Calculated properties

Within DFT (PBEsol), Lu4AsTe3 in Cmmm is found to have a mean atomic volume of 25.5 Å³/atom. Pb4HgS3Se2 in I4/mmm was studied in DFT (PBEsol) (remark: without LO-TO splitting), where its ω_max(Γ) equals 264 cm-1. Within r2SCAN meta-GGA, AuSi2 in Pbca (+3% shear strain between [100] and [001]) is found to have a mean nearest-neighbour distance of 2.391 angstrom, a distance from gold to the closest atom in its first coordination shell of 2.470 angstrom and a longest Au bond length in the first coordination shell of 2.578 angstrom. PtS in P4_2/m (-2% biaxial strain in the (100) plane) was studied in PET-OMAD-S (machine-learned potential), where its strain-induced change in total energy equals 9.183 meV per atom and its mean in-plane normal stress in the tension-positive convention equals -4.455 GPa. Within r2SCAN meta-GGA, Pb5MgSe3Te3 in P3m1 (-4.5% biaxial strain in the (11-20) plane, other dimensions held) (remark: doubtful: two programs disagree under PBEsol) is found to have a strain-induced change in total energy of 48.99 meV per atom. Within PET-MAD-S 1.6 (machine-learned potential), PbCd4S3Se2 in Imm2 is found to have a formation energy from the elements of -0.71 eV atom⁻¹. Within evGW0@r²SCAN, AgAuCl4 in C2/m (+3% uniaxial strain along [001]) is found to have a calculated band gap E_g of 3.13 eV. filled skutterudite LaOs4As12 (-0.8% uniaxial strain along [111]) was studied in r2SCAN meta-GGA, where its mean atomic volume equals 18.5 Å³/atom. Within PET-OMAD-S (machine-learned potential), Sc2CuIn3 in P3m1 is found to have a mean atomic volume of 20.6 Å³/atom. Within DFT (PBEsol), CuNbO3 in P2_1/c (remark: doubtful: two programs disagree under PBEsol) is found to have a median photon energy of the optical transitions of 3.168 eV. Rb4HfSe4 in I-42m was studied in r2SCAN meta-GGA, where its mean atomic volume equals 49.7 Å³/atom. Within HSE06+D3, WMoSe4 in Pm is found to have a calculated band gap E_g of 1.51 eV. Experimentally, Mo0.5W0.5Se2 (monolayer, P63/mmc) has an optical gap of 1.57 eV (monolayer, 300 K, photoluminescence). cubic diamond (C) was studied in SCC-DFTB (tight binding), where its relative energy E_rel (reference: C2/m structure) equals -293.2 meV per atom. Mo15Co in Pm-3m (+0.75% uniaxial strain along [111]) was studied in DFT (PBEsol), where its density of states within about 0.4 eV of the Fermi energy equals 0.801 states/eV per atom, its degree of spin polarisation around E_F equals -3.70 %, its max. atomic spin moment m_s equals 1.238 μB, its strain-induced change in total energy equals 0.701 meV per atom and its uniaxial tensile stress (negative in compression) equals 2.085 GPa. InPF6 in R-3 was studied in rSCAN, where its CBM effective mass equals 0.75 m0. LiScPb2O6 in P-31m was studied in MACE-MPA-0 (machine-learned potential), where its formation energy from the elements equals -1.73 eV atom⁻¹. Sn3Si2 in R3m (+1.6% uniaxial strain along [11-20], other dimensions held) was studied in GFN1-xTB (tight binding), where its strain-induced change in total energy equals 2.162 meV per atom and its uniaxial tensile stress (negative in compression) equals 1.487 GPa. CuTeBiSe in R3m was studied in HSE06 hybrid DFT, where its mean atomic volume equals 31.0 Å³/atom. SiC in P-4m2 was studied in PET-OMat-S (machine-learned potential) (remark: doubtful: the cell is unstable against strain in DFT), where its c44 equals 104.9 GPa, its Poisson's ratio (Voigt–Reuss–Hill average) equals 0.248, its empirical Vickers hardness estimate equals 15.38 GPa, its polycrystalline longitudinal elastic wave velocity v_l equals 9.916 km/s, its speed of sound (shear waves, polycrystal) equals 5.741 km/s and its θ_D from elastic constants equals 859.0 K. In experiments on SiC (3C, F-43m), the Debye temperature is 1200 K (300 K). In experiments on SiC (phase not stated), the Knoop hardness is 25.5 GPa (298 K), the longitudinal speed of sound is 11400 m/s (ceramic, sintered, high density plate, ultrasound) and the transverse speed of sound is 7.2 km/s (ceramic, armour-grade tile, density 3.155 g/cm3, ultrasonic). In experiments on SiC (α, P63mc), the Poisson's ratio is 0.19 (ceramic). Ba4PBiO in I4mm was studied in ωB97X, where its calculated band gap E_g equals 5.29 eV. Within r2SCAN meta-GGA, NbCoSi in F-43m is found to have a calculated minimum direct energy gap of 1.457 eV. Ti2Ru7 in Fmmm (+1.5% uniaxial strain along [001], other dimensions held) was studied in HSE06 hybrid DFT, where its calculated band gap E_g equals 0.00 eV. Within vdW-DF-C09, Li2CdSiS2Se2 in Cc is found to have a CBM effective mass of 0.22 m0. Within r²SCAN+D3(BJ), C16H8Br8GaS4Se8 in C2/c is found to have a density of states within about 0.4 eV of the Fermi energy of 0.069 states/eV per atom. Y2FeO4 in I4/mmm was studied in DFT-LDA, where its density of states within about 0.2 eV of the Fermi energy equals 0.284 states/eV per atom, its degree of spin polarisation around E_F equals -65.88 % and its max. atomic spin moment m_s equals 2.026 μB. InGa2Al2P5 in I-4m2 (-4.5% biaxial strain in the (001) plane, other dimensions held) was studied in DFT (PBEsol) (remark: doubtful), where its ⟨ε_∞⟩ equals 9.506 and its n_∞ (orientational average) equals 3.083. LiAlS2 in R3m was studied in r²SCAN50, where its onset of the high-absorption region (α ≥ 10/μm) equals 7.805 eV, its reflectance R at λ = 589 nm equals 11.69 %, its RI at 589 nm equals 2.039, its extinction coefficient k at 589 nm equals 0.000, its RI at 193 nm equals 2.464 and its extinction coefficient k at 193 nm equals 0.002. La2GeCl2 in R-3m (+0.8% biaxial strain in the (0001) plane) was studied in PET-MAD-S 1.6+D3(BJ) (machine-learned potential), where its mean atomic volume equals 30.1 Å³/atom. PdSBr in C2/m (+3% biaxial strain in the (001) plane) was studied in r²SCAN+rVV10, where its mean atomic volume equals 23.6 Å³/atom. Within DFT (PBEsol), Mg2GeO4 in C2/m is found to have a speed of sound (shear waves, polycrystal) of 3.966 km/s and a θ_D from elastic constants of 613.2 K. In experiments on Mg2GeO4 (Pnma), the transverse speed of sound is 4.22 km/s (polycrystal, 98.3% dense, 293 K, ultrasonic). Within r2SCAN meta-GGA, BaCaZnSe3 in P1 (P1 order with 67% unlike pairs) is found to have a CBM effective mass of 0.27 m0. BaFePtP2 in F222 (-4.5% uniaxial strain along [110]) was studied in DFT (PBEsol), where its mean atomic volume equals 18.4 Å³/atom.